Simulation summary

With r2SCAN meta-GGA, we obtain for LaIn2BiSe4 [P2/m] a volume of 31 A^3/atom.
Calculations on Sr2Fe4GeP3 [Amm2] with GGA-PBEsol yield a volume of 16 A^3/atom.
Calculations on TiNb₄ [C2/m] ([100] axis strained uniaxially by -0.8%) with r²SCAN+rVV10 yield a volume of 18 A^3/atom.
With rev-vdW-DF2, we obtain for HgCl2 [R-3m] a volume of 26 A^3/atom. Measurements on HgCl2 (Pnma) find a volume of 27.37 Å³/atom (diffraction).
With GGA-PBEsol, we obtain for MnFePdNi₉ [P4mm] a volume of 11 A^3/atom.
Calculations on Ga₆AlInAs₇Sb [Cm] ([001] axis strained uniaxially by -0.5%) with r2SCAN meta-GGA yield a volume of 24 A^3/atom.
With GGA-PBEsol, we obtain for CsNaInBi [R3m] a volume of 40 A^3/atom.
Calculations on KSrGeO₃F [P6̄m2] with SevenNet-0 (machine-learned potential) yield a volume of 20 A^3/atom.
Calculations on Au₄Ge [I4/m] with BEEF-vdW yield a volume of 19 A^3/atom.
Calculations on W2NbS5Te [P3m1] with rVV10 yield a volume of 20 A^3/atom.
Calculations on InBPSb [P3m1] ([11̄00] axis strained uniaxially by -1.2%) with r2SCAN meta-GGA yield a volume of 22 A^3/atom.
Calculations on AgCu₈ [C2/m] with PET-OMat-S (machine-learned potential) yield a volume of 12 A^3/atom.
With PET-OMat-S (machine-learned potential), we obtain for Ga₄BP₅ [R3m] (external pressure of 3 GPa) a volume of 18 A^3/atom.
Calculations on Pd₅Ni₄ [Immm] with SevenNet-0 (machine-learned potential) yield a volume of 14 A^3/atom.
With r2SCAN meta-GGA, we obtain for Fe₂B₃ [Cmcm] a volume of 8 A^3/atom.
With GGA-PBEsol, we obtain for Cr₃In [Pm3̄n] a volume of 13 A^3/atom.